DFT results

- tetragonal CsRb2MnO4 [I-4]: HSE average volume per atom 24 Å3/atom
- PbO2 [Fm-3m], at 1.5 GPa: HSE average volume per atom 12 Å3/atom; vs experiment: PbO2 (P42/mnm) at ambient pressure: volume 13.88 Å³/atom (diffraction)
- rhombohedral Au2InSn [R3m]: MACE-MPA-0 (machine-learned potential) average volume per atom 24 Å3/atom
- tetragonal C6H8FNO2 [P41]: r²SCAN+D3(BJ) (remark: doubtful: the cell isn't fully relaxed) average volume per atom 8 Å3/atom; vs experiment: volume 8.45 Å³/atom (150 K, diffraction)
- tetragonal V4CrSe4 [I4/m]: GGA-PBEsol average volume per atom 16 Å3/atom
- trigonal Hg5PbS3Se3 [P3m1]: PBEsol+D3 average volume per atom 27 Å3/atom
- orthorhombic Ba2IrCuGa4 [Amm2]: GGA-PBEsol average volume per atom 23 Å3/atom
- hexagonal Hf4InC2Sb [P-6m2], under an applied pressure of 7.5 GPa: r²SCAN-L average volume per atom 17 Å3/atom
- monoclinic TaW3S5Te3 [Pm]: rev-vdW-DF2 average volume per atom 21 Å3/atom
- tetragonal InYPd5AsP [P4mm]: r²SCAN average volume per atom 17 Å3/atom
- Ru7Ir3 [P-6m2]: GGA-PBEsol average volume per atom 14 Å3/atom
- tetragonal Cu2CaSiTe4 [I-42m]: r²SCAN average volume per atom 30 Å3/atom
- monoclinic HfMnAu6 [C2/m]: GGA-PBEsol average volume per atom 17 Å3/atom
- tetragonal TiAgGe2 [P4/nmm]: BEEF-vdW average volume per atom 17 Å3/atom
- tetragonal SrSb4O6Br2 [I4/mmm], (001) biaxial strain, ε = +0.75%: r²SCAN+D3(BJ) average volume per atom 18 Å3/atom
- tetragonal BaZrN2 [P4/nmm], uniaxial strain ∥ [001]: +1.5%: r²SCAN average volume per atom 18 Å3/atom